Computed values

Formula, Symmetry, System, Theory, Remark, Result, observed
Mo4CuGeC2, P-6m2, on the lattice of Mo4AuGeC2, MACE-MPA-0 (machine-learned potential), -, elastic constant C44 70.84 GPa; VRH Poisson's ratio 0.310; polycrystalline longitudinal elastic wave velocity vl 5.332 km/s; transverse elastic wave velocity in the polycrystal 2.799 km/s; elastic Debye temperature θD 393.4 K, -
Ag2HgGeSe2Te2, P1, P1 order with 67% unlike pairs, HSE06, -, calculated band-gap energy 0.60 eV, -
BCo, "I4_1/amd, #141", -, HSE06, -, bulk modulus K 332 GPa, -
NbP2, "C2/m, #12", ε_biax = +3% in the (001) plane, HSE03, -, volume per atom 16.4 Å³/atom, -
SiO2, P21, -, PBEsol+D3, -, calculated minimum direct energy gap 5.630 eV, "SiO2 (P42/mnm): optical gap = 8.75 eV (single crystal, 290 K, optical absorption threshold)"
CrCuMn2, "Fm-3m, #225", -, PBEsol, doubtful: the cell is unstable against strain in DFT, bulk modulus K 169 GPa, -
Br2Fe, "C2/m, #12", lattice parameters set to MnBr2 values, PBEsol+DMFT, -, maximum long-time d-shell magnetic moment in the paramagnetic phase 3.890 Bohr magnetons; highest instantaneous on-site magnetic moment of the d electrons 3.905 Bohr magnetons, -
Co2Mg2Si, "P4/mbm, #127", -, r²SCAN, -, elastic constant C33 192.3 GPa; elastic constant C44 58.45 GPa; VRH Poisson's ratio 0.270; polycrystalline longitudinal elastic wave velocity vl 6.720 km/s; transverse elastic wave velocity in the polycrystal 3.772 km/s; elastic Debye temperature θD 518.6 K, -
C6H6Br2As2O, "P-1, #2", -, r2SCAN+D3(BJ), doubtful, hole conductivity effective mass (directional harmonic mean) 3.372 m_0, -
Cu2Se4SiZn, "Pmn2_1, #31", ε_biax = +2% in the (010) plane, HSE06, -, calculated band-gap energy 1.59 eV, "unstrained Cu2Se4SiZn (wurtz-stannite, Pmn21): band gap = 2.2 eV (300 K, indirect)"
ClFeMoS4, "P4/nmm, #129", -, rVV10, -, volume per atom 24.8 Å³/atom, -
C6H6O7, "P2_12_12_1, #19", under 1.5 GPa pressure, rVV10, doubtful, hole conductivity effective mass (directional harmonic mean) 8.576 m_0, -